Computed values

As measured, SrAg2 (Imma) has a volume of 25.57 Å³/atom (diffraction). With PBE, we obtain for SrAg2 (Imma) a volume of 26.3 Å3/atom. Experiment gives RuB2 (Pmmn) a volume of 8.97 Å³/atom (diffraction). With PET-MAD-S 1.6 (machine-learned potential), we obtain for orthorhombic RuB2 a volume of 9.0 Å3/atom. With PET-OMAD-S (machine-learned potential), we obtain for In3N2As (Imm2) a volume of 18.9 Å3/atom. Calculations on CoPd3 (Pm-3m) with MEAM (force field) yield a volume of 13.6 Å3/atom. Calculations on MgCd2O3 (Cm) with PBEsol yield a volume of 14.7 Å3/atom. With r2SCAN+rVV10, we obtain for Pb2MgMoO6 (I4/m) a volume of 12.4 Å3/atom. Measurements on SnO2 (P42/mnm) find a volume of 11.92 Å³/atom (diffraction). With r2SCAN, we obtain for rutile SnO2 a volume of 12.1 Å3/atom. In experiments on SiO2 (P6222), the volume is 13.23 Å³/atom (diffraction). With PBEsol, we obtain for SiO2 (P6222) a volume of 14.0 Å3/atom. Calculations on Ga5As3Sb2 (R3m) with MACE-MPA-0 (machine-learned potential) yield a volume of 26.1 Å3/atom. With SevenNet-l3i5 (machine-learned potential), we obtain for ThCo2Sn2 (P4/nmm) a volume of 19.8 Å3/atom. Calculations on MgZn5O6 (C2) with PBE yield a volume of 12.5 Å3/atom. With PBE, we obtain for MgCdSSe (P3m1) a volume of 26.4 Å3/atom.